DFT results

- orthorhombic indium vanadate, strained +1.5% in shear between [010] and [001]: DFT (r2SCAN) (remark: without LO-TO splitting) top optical phonon 943 cm-1; vs experimental value: unstrained InVO4 (Cmcm): highest zone-centre phonon 918 cm⁻¹ (Raman)
- TlRhF6 in R-3: hybrid DFT (HSE06) energy of formation -1.8 eV/atom
- Ca2MgNSb in P4/mmm: SCAN energy of formation -1.1 eV/atom
- CaAg2Te2 in P-3m1: DFT-LDA (remark: doubtful) static permittivity 15
- Lu2BiAsO8 in C2, -1.2% isotropic strain within the (001) plane: r²SCAN+rVV10 calculated band gap 2.0 eV
- LuScIn4S8 in C2/m, -1% biaxial strain in the (010) plane: optB88-vdW density of states within about 0.4 eV of the Fermi level 0.389 states/eV per atom
- InGaS2 in C2/c: PET-OMat-S+D3(BJ) (machine-learned potential) elastic Debye temperature 204.5 K
- Au2Ag8InSb in C2/m: HSE03 calculated band gap 0.0 eV
- K2Mg2SbP in P21/m, superlattice period 2 + 2: DFT (PBEsol) hole mass (harmonic mean over directions) 0.601 m_e, shear modulus (Hill average) 16.78 GPa, Young's modulus (Hill average) 41.31 GPa, Poisson's ratio (Hill average) 0.231, longitudinal speed of sound in a polycrystal 4.165 km/s, transverse speed of sound in a polycrystal 2.464 km/s
- ScCu2Ga in P4/mmm: HSE12 bulk modulus 93 GPa
- TiWCu in P4/nmm: DFT (r2SCAN) lattice constant a 3.147 Å, lattice constant c 8.832 Å, density 11.21 g/cm³, mean distance to the nearest neighbour 2.631 Å, shortest distance from Ti to its first shell of neighbours 2.632 Å, longest distance from Ti to its first shell of neighbours 2.748 Å
- NbVRh4Sn2 in Cmmm: DFT-LDA (remark: not the ground state; doubtful: it includes the strain energy of another functional's geometry) energy of formation -0.4 eV/atom
- TiIr in Cmcm: DFT (PBEsol) lowest optical phonon at the zone centre (negative if imaginary) 83.70 cm⁻¹
- silicon-III: Stillinger-Weber (force field) volume 18 Å³/atom; vs experimental value: volume 18.26 Å³/atom (diffraction)
- PbTe2 in I4/mcm: AM05 density of states within about 0.2 eV of the Fermi level 0.166 states/eV per atom
- BaCa4Cd in P4/mmm, -3% isotropic strain within the (001) plane: AM05 (remark: doubtful) energy relative to the unstrained cell 5.911 meV/atom
- InGa2Sb3 in C222: PET-MAD-S 1.6+D3(BJ) (machine-learned potential) bulk modulus 47 GPa
- ordered Sc0.75Ga0.25N in I4/mmm, pressure: 2.5 GPa: DFT (PBEsol) lowest optical phonon at the zone centre (negative if imaginary) 115.8 cm⁻¹
- NbSTe in P3m1, at the lattice parameters of VSTe: rVV10 density of states within about 0.2 eV of the Fermi level 0.818 states/eV per atom
- Bi2Te5 in C2/m: r²SCAN+D3(BJ) density 7.037 g/cm³, mean distance to the nearest neighbour 2.955 Å, lattice constant a 14.62 Å, lattice constant b 4.262 Å, lattice constant c 9.707 Å, β of the conventional cell 124.5 °
- Li6OTe2 in Fm-3m: LAK (remark: doubtful: the cell isn't fully relaxed) energy of formation -1.3 eV/atom
- MoRu2Al in P4/mmm: vdW-DF-C09 calculated band gap 0.0 eV
- InAlS3 in C2/m: HSE06+D3(BJ) lowest optical phonon at the zone centre (negative if imaginary) 52.41 cm⁻¹
- WGe in P213, -1.5% [111] uniaxial strain: DFT (PBEsol) lattice constant a 4.941 Å, density 14.13 g/cm³, mean distance to the nearest neighbour 2.484 Å, shortest distance from Ge to its first shell of neighbours 2.465 Å, longest distance from Ge to its first shell of neighbours 3.079 Å, mean transverse strain 0.412 %